Calculated properties

face-centered cubic Ni by DFT (PBEsol) → elastic constant C12 183.1 GPa, elastic constant C44 148.8 GPa, largest spin moment on one atom 0.653 μB; vs lab value: C12 150 GPa (10 MHz pulse-echo), C44 118.5 GPa (single crystal, magnetically saturated), ordered moment 0.62 μB (for Ni, neutron scattering)